α-germanium(II) selenide [Pnma, No. 62]; vdW-DF-cx; volume 22.4 Å³ per atom; vs lab value: volume = 22.91 Å³/atom (diffraction)
orthorhombic diruthenium trisilicide; r2SCAN with the gap of HSE06, with independent particles; largest principal refractive index in the long-wavelength limit 4.29; effective single-oscillator energy 3.8 eV
chalcopyrite silver thioaluminate; r2SCAN+rVV10 with independent particles and HSE06's gap, at 589 nm; birefringence Δn at 589 nm for a photon energy below the direct gap 0.066; refractive index at 589 nm (for photon energies below the direct gap) 2.37
dizirconium carbide (Zr2C) [R-3m, No. 166]; phonons alone in r2SCAN, at 300 K; electronic mean free path ℓ at room temperature from r²SCAN, with any spin–orbit coupling correction included 6.4 nm; r2SCAN electron-phonon resistivity at room temperature, SOC-corrected where applicable 25.39 uOhm cm